{"compound": "ordered Cd0.4Zn0.6O", "space_group": "Immm, orthorhombic", "system": "at 4 GPa", "method": "GGA-PBE", "lattice constant a [Å]": 3.104, "lattice constant b [Å]": 4.194, "lattice constant c [Å]": 18.18, "density [g/cm³]": 7.030, "mean distance to the nearest neighbour [Å]": 2.074, "mean distance from the Cd site to its 8 nearest neighbours [Å]": 2.543}
{"compound": "ordered In0.5Al1.5O3", "space_group": "R3, rhombohedral", "method": "SevenNet-0+D3(BJ) (machine-learned potential)", "volume [Å³/atom]": 9.5}
{"compound": "Ni2GaBi", "space_group": "Pmn21, orthorhombic", "method": "GGA-PBE", "volume [Å³/atom]": 16.3}
{"compound": "4H-carborundum", "system": "started as P63mc", "method": "GGA-PBE", "energy relative to the R3m structure [meV/atom]": -0.06}
{"compound": "ZnAuAg2", "space_group": "Pmm2", "method": "PET-OMat-S (machine-learned potential)", "energy of formation [eV/atom]": -0.09}
{"compound": "ordered TaS0.5Se1.5", "space_group": "R3m, rhombohedral", "method": "LDA", "remark": "doubtful: the average over energy may be far from the value at the Fermi level itself, and can even change the other way", "density of states within about 0.4 eV of the Fermi level [states/eV per atom]": 0.631}
{"compound": "La2Rh2Li", "space_group": "P4/mbm, tetragonal", "method": "PET-OMAD-S (machine-learned potential)", "lowest optical phonon at the zone centre (negative if imaginary) [cm⁻¹]": 25.05}
{"compound": "aluminium nitride", "space_group": "Fm-3m, cubic", "method": "GGA-PBE", "energy relative to the wurtzite structure [meV/atom]": 177.3}
{"compound": "Ta2W2Mo", "space_group": "Fmm2, orthorhombic", "method": "EAM (force field)", "volume [Å³/atom]": 16.6}
{"compound": "MnPdTe2", "space_group": "P-3m1", "system": "-0.5% uniaxial strain along [0001]", "method": "GGA-PBEsol", "volume [Å³/atom]": 21.0}
{"compound": "ordered InSe0.5S0.5", "space_group": "P-6m2, hexagonal", "method": "r²SCAN", "calculated smallest direct gap [eV]": 0.836}
{"compound": "TaNbP2", "space_group": "Pmm2", "method": "GGA-PBE", "density of states within about 0.2 eV of the Fermi level [states/eV per atom]": 0.179}
{"compound": "cadmium dichloride", "space_group": "R-3m, rhombohedral", "system": "+1% biaxial strain in the (0001) plane", "experimental value": "unstrained CdCl2 (C19, R-3m): a = 3.844, c = 17.489 Å; unstrained CdCl2 (hexagonal, R-3m): density 4.047 g/cm³ (298 K)", "method": "PBE+D3(BJ)", "lattice constant a [Å]": 3.896, "lattice constant c [Å]": 17.29, "density [g/cm³]": 4.018, "mean distance to the nearest neighbour [Å]": 2.662, "shortest distance from Cl to its first shell of neighbours [Å]": 2.662, "longest distance from Cl to its first shell of neighbours [Å]": 2.662}
{"compound": "Ge5STe4", "space_group": "I4/mmm", "method": "GGA-PBE", "volume [Å³/atom]": 25.9}
{"compound": "TiNbSiGe", "space_group": "Pmm2", "method": "GGA-PBEsol", "energy of formation [eV/atom]": -0.48}
{"compound": "PtCuAl2", "space_group": "P2/m, monoclinic", "system": "+3% biaxial strain in the (001) plane", "method": "MACE-MPA-0 (machine-learned potential)", "volume [Å³/atom]": 14.8}
{"compound": "ScCu2InO4", "space_group": "P-3m1, trigonal", "method": "LDA", "volume [Å³/atom]": 12.7}
{"compound": "AgTlSe2", "space_group": "I-42d", "experimental value": "AgTlSe2 (P-31m): volume 28.01 Å³/atom (diffraction)", "method": "GGA-PBEsol", "volume [Å³/atom]": 28.4}
{"compound": "LuIn2GaO6", "space_group": "P-6m2, hexagonal", "method": "MACE-MPA-0 (machine-learned potential)", "remark": "without LO-TO splitting", "top optical phonon [cm-1]": 637}
{"compound": "indium monochloride", "system": "2D sheet, on the lattice of InBr", "method": "HSE06@PBE", "electron affinity [eV]": 2.41}
{"compound": "ordered HfSe0.75S1.25", "space_group": "Cm, monoclinic", "system": "Cm order with 50% unlike pairs", "method": "PBE+D3(BJ)", "energy relative to the Cm order with 58% unlike pairs [meV/atom]": -0.291}
{"compound": "InAlN2", "space_group": "P-6m2", "system": "at 16 GPa", "method": "GGA-PBE", "mean electron mass [m_e]": 0.17}
{"compound": "barium yttrium tantalate", "space_group": "Fm-3m, cubic", "experimental value": "bulk modulus 157 GPa (powder, synchrotron X-ray diffraction in a diamond anvil cell)", "method": "PET-MAD-S 1.6 (machine-learned potential)", "bulk modulus [GPa]": 140}
{"compound": "ordered CdS0.25Se0.5Te0.25", "space_group": "P3m1, trigonal", "system": "P3m1 order with 20% unlike pairs", "method": "PW91", "remark": "doubtful: it includes the strain energy of another functional's geometry", "energy relative to the P3m1 order with 40% unlike pairs [meV/atom]": 0.284}